With EAM (force field), we obtain for AlCuNi<sub>2</sub> (Pmm2, No. 25) (remark: doubtful: it relaxed to a cell whose proportions differ from the given one's by over 8%) a G<sub>Hill</sub> of 32.02 GPa, a Young's modulus E in the Hill approximation of 83.84 GPa, a Poisson's ratio ν<sub>H</sub> in the Hill approximation of 0.309, a polycrystalline longitudinal sound velocity of 4.125 km s⁻¹, a transverse elastic wave velocity in the polycrystal of 2.168 km s⁻¹ and a Debye temperature Θ<sub>D</sub> from the average sound velocity of 309.6 K. Calculations on SnPdAg<sub>2</sub> (Pmmn, No. 59) with DFT-PBEsol yield a mean atomic volume of 17 Å³ per atom. With DFT-PBEsol, we obtain for a neutral Se vacancy in a sheet of GaSe (under -0.8% of biaxial strain in its plane, 36-atom cell) an E<sub>vac</sub> − E<sub>CBM</sub> of 4.6 eV. Calculations on a nanosheet of ordered In<sub>0.5</sub>Ga<sub>0.5</sub>Se (C2/m, No. 12) (1 layer) with PBE+D3(BJ) yield an IP of 5.4 eV. Calculations on the point defect Nb<sub>Ti</sub> in barium metatitanate (BaTiO<sub>3</sub>) (Pmm2, No. 25) (under -3% of biaxial strain in the (100) plane, 1 in 8) with DFT-PBEsol yield an a-axis lattice constant of 3.844 Å, a b-axis lattice constant of 4.067 Å, a lattice parameter c of 3.939 Å, an average nearest-neighbor distance at the 6-coordinate dopant site of 1.982 Å and a ΔV<sub>atom</sub>/V<sub>atom</sub> of 0.478 %. With PBE+D3, we obtain for a nanosheet of In<sub>3</sub>Se<sub>2</sub>S (Cm, No. 8) (2 layers) (remark: doubtful) an IP of 5.6 eV. Calculations on the (100) surface of Sr2CuO3 (Immm) (5.3 Å film) with BLYP yield a computed band gap of 0.0 eV. In experiments on bulk Sr2CuO3 (single-chain cuprate, Immm), the band gap is 1.5 eV. Calculations on a nanosheet of 3R-moly disulfide (2 layers) with r2SCAN+rVV10 (remark: doubtful) yield an E<sub>vac</sub> − E<sub>CBM</sub> of 4.5 eV. Measurements on MoS2 (P63/mmc) find an electron affinity of 4 eV. Calculations on the point defect Al<sub>Si</sub> in CdSiCTe (P3m1, No. 156) (1 in 9) with DFT-PBEsol yield a ΔE<sub>sub</sub> of -0.6 eV. With WC, we obtain for a neutral O interstitial in Sn2GeSeTe2 (P3m1) (24-atom cell) a computed maximum gap around the Fermi energy of 0.260 eV and a computed ε(lowest unoccupied) − ε(highest occupied) of 0.029 eV. Calculations on sidorenkite (MnNa<sub>3</sub>CPO<sub>7</sub>) with DFT-PBE yield a magnetization M of 0.4 μB/atom. Calculations on the (001) surface of Ta2MoSi6 (C222) (6.5 Å film) with DFT-PBEsol yield a mean nearest-neighbour (NN) spacing of 2.555 Å, a slab thickness between the outermost nuclei of 4.446 Å and a shortest interatomic distance of 2.529 Å. Calculations on the (010) surface of WRuO<sub>5</sub> (Amm2, No. 38) (5.9 Å film) with DFT-PBEsol yield a near-Fermi-level density of states (DOS, window half-width ≈ 0.2 eV) of 0.472 states/eV per atom. With DFT-PBE, we obtain for Al<sub>3</sub>Au<sub>3</sub>Ni<sub>2</sub> (P4mm, No. 99) a near-Fermi-level density of states (DOS, window half-width ≈ 0.2 eV) of 0.392 states/eV per atom. Calculations on a nanosheet of zirconium(IV) telluride (ZrTe<sub>2</sub>) (P-3m1, No. 164) (2 layers) with PBE+D3(BJ) yield a cleavage energy of 0.6 J/m². With MACE-MPA-0 (machine-learned potential), we obtain for NiCoGeSi (Pmc2<sub>1</sub>, No. 26) a G<sub>Hill</sub> of 75.68 GPa and a Young's modulus E in the Hill approximation of 197.0 GPa. With DFT-PBEsol, we obtain for ε-bismuth sesquioxide (Pccn, No. 56) a mean atomic volume of 17 Å³ per atom. Experimentally, Bi2O3 (Pccn) has a volume of 17.62 Å³/atom (293 K, diffraction). With DFT-PBEsol, we obtain for K2H4PN (Pm) (remark: doubtful: it includes the strain energy of another functional's geometry) an E<sub>form</sub> of -0.3 eV/atom. Calculations on a sheet of ZrSSe (P-3m1) (3 layers) with PBE+D3(BJ) yield a mean nearest-neighbour (NN) spacing of 2.600 Å, a thickness d from the bottommost to the topmost atom of 14.84 Å and an average interlayer distance d of 5.894 Å. Calculations on Zn<sub>3</sub>Pd<sub>4</sub>La<sub>2</sub>Ge<sub>3</sub> (P6/mmm, No. 191) with DFT-PBE yield a mean atomic volume of 19 Å³ per atom. With DFT-PBEsol, we obtain for the (001) surface of ditantalum boride (Ta<sub>2</sub>B) (Pbcn, No. 60) (5.6 Å film) a work function φ of 4.3 eV. Calculations on the (001) surface of Ni3Al4 (C2/m) (6.2 Å film) with DFT-PBEsol yield a computed band gap of 0.0 eV. With PBE0@PBE, we obtain for the point defect Ta<sub>Nb</sub> in niobium(III) nitride (NbN) (I4<sub>1</sub>md, No. 109) (1 in 18) a computed maximum gap around the Fermi energy of 1.521 eV and a computed ε(lowest unoccupied) − ε(highest occupied) of 1.521 eV. When undoped NbN (phase not stated) is measured, the band gap is 0 eV (a metal, no gap). With rVV10, we obtain for the (11-20) surface of IrRu (P-6m2, No. 187) (8.2 Å film) a work function φ of 5.0 eV. Calculations on the (11-20) surface of lanthanum yttriate (LaYO<sub>3</sub>) (P3m1, No. 156) (3.8 Å film) with DFT-PBE yield an E<sub>vac</sub> − E<sub>CBM</sub> of 1.5 eV. With rev-vdW-DF2, we obtain for a nanosheet of FeMnP<sub>2</sub>S<sub>6</sub> (C2, No. 5) (2 layers) a work function φ of 5.3 eV. With DFT (LDA), we obtain for a neutral Co vacancy in CoPdTe4 (P2/m) (24-atom cell) a near-Fermi-level density of states (DOS, window half-width ≈ 0.4 eV) of 0.481 states/eV per atom. Calculations on the point defect N<sub>i</sub><sup>×</sup> in iridium (Ir) (27-atom cell, from the pure elements) with DFT-PBEsol (remark: doubtful: it includes the strain energy of another functional's geometry) yield an energy of formation of 2.8 eV. Calculations on the (11-20) surface of Si2CGe (P3m1) (5.1 Å film) with DFT-PBE yield a work function φ of 4.7 eV. Calculations on the (110) surface of cubic cadmium monosulfide (F-43m, No. 216) (18.7 Å film) with hybrid DFT (HSE06) yield an E<sub>vac</sub> − E<sub>CBM</sub> of 4.3 eV. In the lab, CdS (P63mc) shows an electron affinity of 4.5 eV. With DFT (r2SCAN), we obtain for orthorhombic NiGe (Pnma) a near-Fermi-level density of states (DOS, window half-width ≈ 0.4 eV) of 0.317 states/eV per atom. With DFT (LDA), we obtain for the (100) surface of rutile titanium(IV) oxide (7.0 Å film) (remark: doubtful: it includes the strain energy of another functional's geometry) a surface formation energy of 1.1 J/m². Experimentally, TiO2 (rutile, P42/mnm) has a mean surface energy of 2.2 J/m² (anhydrous surface).